Q: What does PBEsol give for a 2D sheet of germanium monosulfide (at the lattice parameters of GeSe)?
A: The electron affinity (EA) is 3.60 eV.

Q: What does PBEsol give for orthorhombic AuKS₅ (Ibam)?
A: The theoretical bandgap energy is 1.73 eV.

Task: estimate the PBE result for rhombohedral MgSe₇Zn₆ (R3m) (+1.6% (0001) biaxial strain, out-of-plane dimension fixed).
Answer: directional harmonic mean hole mass ⟨1/mh*⟩⁻¹ 0.290 m₀, ΔE vs. the undeformed cell 4.492 meV/atom and average in-plane normal stress (+ tensile, − compressive) 1.962 GPa

Task: estimate the optB88-vdW result for orthorhombic Pt₂Si₃Zr (Pmc2₁).
Answer: electronic DOS in a window of about ±0.4 eV centered on the Fermi energy 0.393 states/eV per atom

Q: What does PET-OMat-S (machine-learned potential) give for tetragonal Ca₂FeO₆Ta (P4/mmm)?
A: The lowest ω_opt(Γ) (< 0 if imaginary) is -81.75 1/cm.

Q: What does rSCAN give for CsCl-type HgMn?
A: The electronic DOS in a window of about ±0.4 eV centered on the Fermi energy is 0.428 states/eV per atom and the maximum atom-resolved spin moment is 4.346 μB.
Measurements on it find an ordered moment of 3.7 μB (powder, for Mn, neutron diffraction).

Q: What does MACE-MPA-0 (machine-learned potential) give for tetragonal CuFe₂O₆Sr₃ (P4/mmm) (uniaxial strain ∥ [100]: +0.75%)?
A: The ΔE vs. the undeformed cell is 0.345 meV/atom and the axial stress under uniaxial loading (tensile positive) is 1.036 GPa.

Task: estimate the PBE+D3(BJ) result for trigonal Mo₂S₃Se₅W₂ (P3m1).
Answer: unit-cell edge length a 3.228 Å, cell length c 24.97 Å, mass density 7.743 g/cm^3, mean nearest-neighbor separation 2.469 Å, minimum first-shell distance around Mo 2.408 Å and d_max from Mo to its first coordination shell 2.526 Å

Task: estimate the LDA result for rhombohedral manganese(II) chloride (R3̄m) (at the lattice parameters of NiCl₂).
Answer: total magnetic moment per atom 1.67 μB per atom

Task: estimate the PBEsol result for Y2Ti2O5S2 (I4/mmm) (at 4 GPa).
Answer: average volume per atom 14.1 Å^3/atom

Task: estimate the r2SCAN result for hexagonal CNRuTi (P6₃mc) (at 6 GPa).
Answer: electronic DOS in a window of about ±0.2 eV centered on the Fermi energy 0.417 states/eV per atom

Q: What does r2SCAN give for cubic GeSi₇ (P4̄3m) (remark: doubtful: it includes the strain energy of another functional's geometry)?
A: The energy relative to the P1 phase is 0.28 meV/atom.

Task: estimate the HSE06@PBE result for monoclinic AlGa₂N₃ (Cm) (ε = +3% along [100], all other strain components zero).
Answer: theoretical minimum direct band gap 3.532 eV
Experiment gives AlGa2N3 (alloy, P63mc) a band gap of 4.09 eV (film, photoluminescence peak).

Q: What does MACE-MPA-0 (machine-learned potential) give for rhombohedral AlCdGa₃MgS₈ (R3m) (remark: without LO-TO splitting)?
A: The maximum zone-center phonon frequency (no LO-TO splitting) is 380 1/cm.

Task: estimate the PBE+rVV10L result for Pb3SiGe4 (P3m1) (+1.5% uniaxial strain along [1-100]).
Answer: theoretical bandgap energy 0.00 eV

Q: What does LDA (VWN) give for tetragonal Ba₂NbO₆Ru (P4/mmm)?
A: The electronic DOS in a window of about ±0.2 eV centered on the Fermi energy is 0.418 states/eV per atom, the spin polarization ratio near the Fermi energy is -7.88 % and the maximum atom-resolved spin moment is 0.453 μB.

Q: What does MS2 give for rhombohedral InNa (R3̄m)?
A: The electronic DOS in a window of about ±0.2 eV centered on the Fermi energy is 0.456 states/eV per atom and the average electron speed at the Fermi level is 9.163 10⁵ m/s.

Q: What does PBE give for NiAs-type rhodium monotelluride (at the lattice parameters of RhBi)?
A: The electronic DOS in a window of about ±0.2 eV centered on the Fermi energy is 0.683 states/eV per atom and the average electron speed at the Fermi level is 5.109 10⁵ m/s.

Task: estimate the PBE result for monoclinic MoN₄W₂Zr (P2/m) (-1% biaxial strain parallel to (001)).
Answer: electronic DOS in a window of about ±0.2 eV centered on the Fermi energy 0.404 states/eV per atom

Task: estimate the PET-OMat-S (machine-learned potential) result for orthorhombic Ag₃Cu₃Sn₂ (Amm2).
Answer: ΔHf 0.05 eV/atom

Q: What does RPBE give for hexagonal AuCeSn (P6₃mc) (uniaxial strain ∥ [0001]: -1%)?
A: The total magnetic moment per atom is 0.33 μB per atom.

Q: What does MACE-MPA-0 (machine-learned potential) give for orthorhombic Mg₇SSe₆ (Imm2) (remark: without LO-TO splitting)?
A: The maximum zone-center phonon frequency (no LO-TO splitting) is 346 1/cm.

Q: What does PET-OMat-S (machine-learned potential) give for monoclinic IrNiRu₂Si₈ (P2/m)?
A: The average volume per atom is 14.9 Å^3/atom.

Q: What does PW91 give for tetragonal BaP₂Pd₂ (P4/mmm)?
A: The electronic DOS in a window of about ±0.2 eV centered on the Fermi energy is 0.326 states/eV per atom.

Q: What does PET-OMat-S (machine-learned potential) give for orthorhombic Ge₂NiPt (Pmn2₁) (uniaxial strain ∥ [001]: +3%)?
A: The average volume per atom is 15.7 Å^3/atom.

Task: estimate the PBE result for tetragonal CrN₃NbZr (I4mm) (+0.5% biaxial strain parallel to (001)).
Answer: electronic DOS in a window of about ±0.4 eV centered on the Fermi energy 0.407 states/eV per atom, ΔE vs. the undeformed cell 0.872 meV/atom and average in-plane normal stress (+ tensile, − compressive) 2.612 GPa

Q: What does PBEsol give for orthorhombic As₅In₈P₃ (Amm2) (ordered, space group Amm2, 54% unlike pairs)?
A: The average volume per atom is 27.2 Å^3/atom.

Task: estimate the PBEsol result for monoclinic silver aluminum telluride (Pm).
Answer: ΔHf 0.01 eV/atom

Task: estimate the r2SCAN result for tetragonal Fe₄STe₃ (P4mm).
Answer: electronic DOS in a window of about ±0.2 eV centered on the Fermi energy 0.666 states/eV per atom, spin polarization ratio near the Fermi energy 26.40 % and maximum atom-resolved spin moment 2.574 μB

Q: What does optB88-vdW give for Sn3PbSe2Te2 (I4/mmm) (-1.5% biaxial strain in the (001) plane)?
A: The ΔE vs. the undeformed cell is 5.842 meV/atom and the average in-plane normal stress (+ tensile, − compressive) is -2.070 GPa.

Task: estimate the r2SCAN result for orthorhombic GaNbO₆Pb₂ (Amm2).
Answer: compression modulus 122 GPa

Task: estimate the MACE-MPA-0 (machine-learned potential) result for rhombohedral PbRu₄Si₃ (R3).
Answer: GH 72.93 GPa, modulus of elasticity (Hill average) 188.6 GPa, elastic constant C11 292.2 GPa, elastic constant C12 127.4 GPa, elastic constant C13 92.49 GPa and elastic constant C33 195.3 GPa